First-principles data

compound	space group	system	functional	remark	result	experimental value
Co<sub>5</sub>Pd	P-3m1, no. 164	-	DFT (r2SCAN)	-	density of states within about 0.4 eV of the Fermi level 0.772 states/eV per atom; spin polarisation near the Fermi level -63.39 %; largest spin moment on one atom 2.011 μB	-
LiBa<sub>2</sub>CuP<sub>2</sub>	P-6m2, no. 187	-	DFT (LDA)	doubtful: it includes the strain energy of another functional's geometry	formation energy -0.84 eV per atom	-
V<sub>5</sub>Ru<sub>2</sub>Fe (100)	I4/mmm, no. 139	8.3 Å thick	DFT (r2SCAN)	-	density of states within about 0.2 eV of the Fermi level 0.967 states/eV per atom	-
MnFePtNi<sub>3</sub> (110)	P4mm, no. 99	7.4 Å thick	DFT (r2SCAN)	doubtful: it includes the strain energy of another functional's geometry	surface energy 2.03 J/m²	-
Y<sub>2</sub>Pd<sub>2</sub>Cu<sub>3</sub>	C2/m, no. 12	-	DFT (LDA)	doubtful: it includes the strain energy of another functional's geometry	formation energy -0.46 eV per atom	-
WMo2AlN4	P3m1	(11-20) surface, 4.4 Å film	r2SCAN+SOC	doubtful: it includes the strain energy of another functional's geometry	surface energy 1.48 J/m²	-
Y<sub>2</sub>Cd<sub>2</sub>AlGa	Amm2, no. 38	-	DFT (PBEsol)	-	theoretical band gap 0.00 eV	-
Cu2GeSe3	P31m	neutral Cu vacancy (site 2 of 2), 36-atom cell, from the pure elements	PET-OMAD-S (machine-learned potential)	-	formation energy 0.45 eV	-
KTl<sub>2</sub>Br<sub>3</sub> (010)	Immm, no. 71	16.4 Å thick	DFT (PBEsol)	-	theoretical smallest direct gap 2.874 eV	-
Zr<sub>5</sub>Si<sub>3</sub>	P-31m, no. 162	Al<sub>Si</sub> center, substituted fraction x = 1/18	DFT (LDA)	-	density of states within about 0.4 eV of the Fermi level 0.543 states/eV per atom	-
Zr<sub>4</sub>NiSi<sub>4</sub>	C2/m, no. 12	V<sub>Zr</sub><sup>0</sup> center (next to 3 Ni, 6 Si and 5 Zr), 27-atom simulation cell, with respect to the elemental phases	DFT (LDA)	doubtful: it includes the strain energy of another functional's geometry	formation energy 4.36 eV	-
MgLa<sub>2</sub>MnO<sub>6</sub>	R-3, no. 148	Cu<sub>Mg</sub> center, substituted fraction x = 1/4	r2SCAN+rVV10	-	substitution energy 5.00 eV	-
CdHgS<sub>2</sub>	Pmc2<sub>1</sub>, no. 26	-	hybrid DFT (HSE06)	-	theoretical widest gap near the Fermi level 1.295 eV; theoretical gap between filled and empty levels 1.295 eV	-
MnCo<sub>3</sub>Ga<sub>2</sub>	Cmmm, no. 65	Ga<sub>Mn</sub><sup>0</sup> center, periodic cell with 24 atoms	hybrid DFT (HSE06)	doubtful: the cells may be in different spin or electronic states, so their differences needn't come from the stated change	density of states within about 0.4 eV of the Fermi level 0.281 states/eV per atom; spin polarisation near the Fermi level -7.60 %; net spin moment of the cell 26.45 μB	-
TaIrSi	Pnma	-	r2SCAN+D3(BJ)	-	volume 14.5 Å³ per atom	volume 14.64 Å³/atom (diffraction)
KZnP (11-20)	P6<sub>3</sub>/mmc, no. 194	8.1 Å thick	HISS	-	theoretical smallest direct gap 2.307 eV	-